DFT results

| formula | space group | case | theory | remark | result | experimental value |
|---|---|---|---|---|---|---|
| ZnSe | - | - | DFT-PBEsol | without LO-TO splitting | highest phonon wavenumber at q = 0 (without LO–TO splitting) 209 cm^-1 | highest zone-centre phonon = 205 cm⁻¹ (zinc blende, powder, 300 K, Raman scattering) |
| RhCuAl2 | Fm-3m, cubic | - | DFT (LDA) | - | bulk elastic modulus 183 GPa | - |
| B2 RuGa | - | - | DFT-PBEsol | - | N(E) within ~0.2 eV of E_F 0.868 states/eV per atom; average Fermi velocity 4.934 10⁵ m/s; Drude plasma energy ħω_p averaged over directions 7.541 eV; mean ρ_0 × λ over crystal directions 5.696 10⁻¹⁶ Ω m² | - |
| CsCl-type CsI | Pm-3m, cubic | - | PET-OMAD-S (machine-learned potential) | - | cell volume per atom 45.6 A^3/atom | volume = 47.62 Å³/atom (diffraction) |
| Al2PAs | P-4m2, tetragonal | +3% equibiaxial strain in (001) | GFN1-xTB (tight binding) | - | E_strain 10.28 meV atom⁻¹; average in-plane stress (tensile positive) 2.445 GPa | - |
| cubic CdF2 | - | under 5 GPa pressure | DFT-PBEsol | - | theoretical E_gap 3.03 eV | CdF2 (Fm-3m) at ambient pressure: band gap = 8.0 eV (approximate value) |
| zinc-blende SiGe | F-43m, cubic | +0.5% equibiaxial strain in (001) | GFN1-xTB (tight binding) | doubtful: the gap is so narrow that the bands may be inverted | directional harmonic mean hole mass ⟨1/m_h*⟩⁻¹ 0.207 m0 | - |
| alpha-Sn | Fd-3m | - | GFN1-xTB (tight binding) | - | cell volume per atom 34.4 A^3/atom | volume = 34.19 Å³/atom (diffraction) |
| CsAu3Te2 | P-3m1, trigonal | - | HSE06@PBE | - | theoretical E_gap 2.66 eV | - |
| CaGe | Cmcm, orthorhombic | - | DFT-PBE | doubtful | average Fermi velocity 4.050 10⁵ m/s | - |
| L10 AuCu | P4/mmm, tetragonal | - | PET-OMAD-S (machine-learned potential) | without LO-TO splitting | highest phonon wavenumber at q = 0 (without LO–TO splitting) 198 cm^-1 | - |
| InGaN2 | P-4m2, tetragonal | - | DFT-PBE | - | theoretical E_gap 0.19 eV | In0.5Ga0.5N (alloy, wurtzite, P63mc): band gap = 1.75 eV (film, 295 K, optical absorption) |